Computed values

MnFeCo2 (Cmm2, no. 35) by DFT (PBE) → electronic DOS in a window of about ±0.2 eV centered on the Fermi energy 1.313 states/eV per atom, degree of spin polarisation around EF -14.12 %, maximum spin magnetic moment on a single atom 2.565 μB
Ca2Br3Cl (Pm), -1.2% uniaxial strain along [001] by DFT (PBEsol) (remark: doubtful) → mh* (harmonic average over directions) 1.285 m_0
KTaO3 (Pm-3m, no. 221) by SCAN → volume 12.6 Å³ per atom [experiment: volume 12.69 Å³/atom (298 K, diffraction)]
α-AgF2 (Pbca, no. 61), +3% biaxial (001) strain at constant perpendicular cell length by r2SCAN+rVV10 → electronic DOS in a window of about ±0.4 eV centered on the Fermi energy 0.448 states/eV per atom
K4AgAuBi2 (C2/m, no. 12), -1% (100) biaxial strain by DFT (r2SCAN) → longest Au–X distance (X = first-shell neighbor) 2.764 Å, perpendicular strain ε⊥ along the (100) normal 0.848 %
HfTiO4 (Pc), -0.5% biaxial strain in the (010) plane by DFT (PBEsol) (remark: doubtful) → electron effective mass m* 2.90 m_0
ThAu2 (P6/mmm), at 6 GPa by DFT (PBEsol) → calculated Eg 0.00 eV
HgZnSSe (P3m1, no. 156), -3.6% (10-10) biaxial strain by Stillinger-Weber (force field) → volume 23.0 Å³ per atom
Li7AgO4 (P-43m), on the lattice of NaLi7O4 by DFT (PBEsol) → mh* (harmonic average over directions) 1.796 m_0
BaSrZr2O6 (Imm2, no. 44), ε = +2.4% along [001], all other strain components zero by DFT (r2SCAN) → calculated Eg 3.89 eV
PdPtNi (P3m1, no. 156) by DFT (PBEsol) → electronic DOS in a window of about ±0.2 eV centered on the Fermi energy 1.556 states/eV per atom, Fermi velocity averaged over the Fermi surface 3.046 10⁵ m/s, degree of spin polarisation around EF -58.54 %, maximum spin magnetic moment on a single atom 0.853 μB, direction-averaged ωp 6.779 eV, in-plane Drude plasma frequency 7.077 eV
In3MnFe2O9 (Cmcm, no. 63) by DFT (r2SCAN) → magnetic moment per atom 0.00 μB/atom
NiIn4 (I4/mmm, no. 139) by DFT (r2SCAN) → formation energy per atom 0.00 eV/atom
rock-salt InAs by DFT (PBEsol) → volume 22.5 Å³ per atom [experiment: InAs (F-43m): volume 27.79 Å³/atom (diffraction)]
GdNi2Ge (P63/mmc, no. 194) by PBE+U → lattice parameter along the a axis 5.274 Å, lattice constant c 15.73 Å
cubic AlP, strained +1.5% in shear between [110] and [001] by DFT (r2SCAN) (remark: doubtful) → electron effective mass m* 0.32 m_0